{"formula": "ordered In0.5Ga0.5Se", "sg": "Pm, no. 6", "xc": "DFT (LDA)", "theoretical electronic band gap [eV]": 0.2}
{"formula": "ordered Ge0.2Si0.8", "sg": "C2/m, no. 12", "case": "(001) surface, 8.3-Å-thick slab passivated with hydrogen", "xc": "DFT (PBEsol)", "theoretical electronic band gap [eV]": 1.4, "measured": "Ge0.2Si0.8 (alloy, amorphous): optical gap = 1.62 eV (film, hydrogenated (a-Si1-xGex:H), glow discharge)"}
{"formula": "ZrTiO4", "sg": "Pmma", "case": "(100) surface, 3.9 Å film", "xc": "DFT (PBEsol)", "theoretical electronic band gap [eV]": 2.9, "measured": "bulk ZrTiO4 (alloy, Pbcn): band gap = 3.65 eV (diffuse reflectance at room temperature)"}
{"formula": "Mg3P2", "sg": "Pn-3m", "xc": "DFT (r2SCAN)", "theoretical electronic band gap [eV]": 1.4, "measured": "Mg3P2 (Ia-3): band gap = 1.6 eV (approximate value)"}